[PET-OMat-S+D3(BJ) (machine-learned potential)] Ta₂NbAsO₁₀ (Amm2, orthorhombic), under biaxial strain of +3% in the (001) plane: energy difference ΔE with respect to the unstrained lattice = 14.85 meV per atom, average in-plane stress (σxx + σyy)/2 (tensile > 0) = 4.793 GPa
[PBE] sodium chromite (NaCrO₂) (C2/m, monoclinic): Γ-point frequency of the computational cell's topmost phonon branch = 542.4 cm^-1, maximum local spin moment = 2.354 Bohr magnetons
[GFN1-xTB (tight binding)] Ge₁₁Si₃ (Cm, monoclinic): cell volume per atom = 23.8 Å³/atom
[PBEsol] YScAlN₃ (yttrium scandium aluminum nitride) (P3m1, trigonal) (remark: doubtful: the gap is so narrow that the bands may be inverted): conduction-band effective mass = 0.27 m0
[vdW-DF-cx] K2NaCl3 (I4/mmm): cell volume per atom = 28.8 Å³/atom
[PBEsol] Hf4CoIr3Sb4 (P-43m) (remark: without LO-TO splitting): maximum zone-center phonon frequency (no LO-TO splitting) = 225 cm^-1
[PBEsol] Ru₃Ge (ruthenium germanide) (Pm3̄m, cubic): lowest zone-center optical phonon frequency (negative if imaginary) = -86.45 cm^-1
[LAK] TiS2 (P63mc): theoretical minimum direct energy gap = 0.753 eV
[PBEsol] Al2O3 (Pbcn): density ρ = 4.044 g cm⁻³, average nearest-neighbor distance = 1.865 Å, lattice parameter along the a axis = 7.030 Å, lattice constant b = 4.813 Å, cell length c = 4.949 Å, mean Al-site bond distance (CN = 6) = 1.930 Å; vs expt.: Al2O3 (α (corundum), R-3c): density 3.96 g/cm³ (ceramic, 99.9% pure)
[PET-OMAD-S (machine-learned potential)] InYAl₂N₄ (indium yttrium aluminum nitride) (Pmm2, orthorhombic): cell volume per atom = 12.7 Å³/atom
[r2SCAN] Ba₂BiNbO₆ (barium bismuth niobium oxide) (Amm2, orthorhombic): direction-averaged hole mass mh (harmonic mean) = 0.252 m0
[PBE+D2] ordered AlSe₀.₇₅S₀.₂₅ (P3m1, trigonal): direction-averaged hole mass mh (harmonic mean) = 0.462 m0
[GFN1-xTB (tight binding)] B₃N₂As (C2/m, monoclinic): bulk modulus B = 130 GPa
[LDA+SOC] AlB₃As₄ (P6̄m2, hexagonal): theoretical Eg = 0.00 eV
[r²SCAN+D3(BJ)] tellurium dibromide (TeBr₂) (P4₂/mnm, tetragonal): theoretical Eg = 1.00 eV
[LDA] Ta2Cr3NbC6 (Pmmm), +1.5% uniaxial strain along [010]: mean density of states in a window of roughly ±0.4 eV centred on EF = 0.692 states/eV per atom, spin polarization near the Fermi level = 34.76 %, maximum local spin moment = 1.625 Bohr magnetons
[SevenNet-l3i5 (machine-learned potential)] Sn₃Pb₃P₈ (tin lead phosphide) (P6̄, hexagonal), at 1 GPa: cell volume per atom = 25.9 Å³/atom
[PET-OMat-S (machine-learned potential)] Ag₂PbGeS₄ (C2/m, monoclinic): lowest zone-center optical phonon frequency (negative if imaginary) = -76.61 cm^-1
[PBE] HfSSe, sheet: ionisation energy = 5.78 eV
[PBEsol] Li₈GeO₆ (P6₃cm, hexagonal): conduction-band effective mass = 0.61 m0
[SevenNet-0 (machine-learned potential)] TiTaWCo9 (P4mm): cell volume per atom = 11.8 Å³/atom
[PET-OMat-S (machine-learned potential)] BiPO4 (Cmcm), +0.75% biaxial strain in the (010) plane: cell volume per atom = 14.0 Å³/atom; vs expt.: unstrained BiPO4 (P21/m): volume 13.44 Å³/atom (diffraction)
[LDA] GeSi₂N₄ (R3m, rhombohedral), under biaxial strain of +3.6% in the (112̄0) plane: average in-plane stress (σxx + σyy)/2 (tensile > 0) = 22.56 GPa
[r2SCAN] strontium digallide (SrGa₂) (P6/mmm, hexagonal), uniaxial strain ε = +1.6% along [11̄00] (remark: without LO-TO splitting): maximum zone-center phonon frequency (no LO-TO splitting) = 218 cm^-1
[vdW-DF-C09] Sn₃PbGe₄Si₄ (Cm, monoclinic): mean density of states in a window of roughly ±0.4 eV centred on EF = 0.058 states/eV per atom
[r2SCAN] gamma′-tetranickel nitride (remark: doubtful: it includes the strain energy of another functional's geometry): ΔEf = 0.07 eV per atom
[PBE] VZrSe4, sheet: magnetization M = 0.19 μB per atom
[optB88-vdW] ordered ReS₁.₅Se₀.₅ (P6̄m2, hexagonal): cell volume per atom = 18.7 Å³/atom
[SevenNet-0 (machine-learned potential)] RhCo (P-3m1): shear modulus (VRH average) = 65.72 GPa, polycrystalline Young's modulus (Hill) = 179.0 GPa, c11 = 338.3 GPa, c12 = 224.3 GPa, c13 = 112.6 GPa, c33 = 371.9 GPa
[PBE] EuPd₂Ge₂ (europium palladium germanide) (P4/nmm, tetragonal), at 12 GPa: lattice parameter along the a axis = 4.188 Å, cell length c = 10.10 Å, density ρ = 9.563 g cm⁻³, average nearest-neighbor distance = 2.587 Å, smallest first-neighbour distance of palladium = 2.399 Å, d_max from Pd to its first coordination shell = 2.479 Å
[r2SCAN] InCr₂VO₈ (indium chromium vanadium oxide) (C2/m, monoclinic): magnetization M = 0.17 μB per atom
[MACE-MPA-0 (machine-learned potential)] Mn₂FePtNi₄ intermetallic (Pmm2, orthorhombic), +3% equibiaxial strain in (010), other strain components zero: energy difference ΔE with respect to the unstrained lattice = 25.31 meV per atom, average in-plane stress (σxx + σyy)/2 (tensile > 0) = 10.07 GPa